Computed values

## monoclinic GaAl2Te3 (space group C2/m, No. 12), Sb(Te) defect
the study of a defect (r2SCAN+rVV10, against HSE06's band edges) results
defect's formation energy in mid-gap, under the growth that favours it: 0.42 eV

## triclinic GdYBi22Cu8O48 (space group P1, No. 1)
r2SCAN+U results
energy of formation: -1.32 eV/atom

## monoclinic bismuth niobate (BiNbO4) (space group Cc, No. 9)
G0W0@r2SCAN (with r2SCAN's spin-orbit coupling added) results
theoretical least direct gap by G0W0 with spin-orbit coupling: 4.19 eV
theoretical excess of the least direct gap over the band gap by G0W0 with spin-orbit coupling: 0.03 eV

## Ni5Rh2O8 (space group P-1)
r2SCAN+U results
largest atomic moment: 1.68 μB
magnetisation: 0.00 T
lead of parallel spins over the best other order: -46 meV per magnetic atom

## BaSr(O2)2 (space group C2/m)
r2SCAN+rVV10 results
net moment: 0.00 μB/atom

## monoclinic antimony(III) selenide (Sb2Se3) (space group P21/c, No. 14)
r2SCAN+rVV10 results
volume: 28.6 Å³/atom
observed: Sb2Se3 (Pnma): volume 27.09 Å³/atom (diffraction)

## scheelite-type CaZnF4
hybrid DFT (HSE06) results
theoretical band gap: 7.76 eV

## Fe7Ni16B6 (space group F-43m)
DFT (r2SCAN) results
volume: 9.8 Å³/atom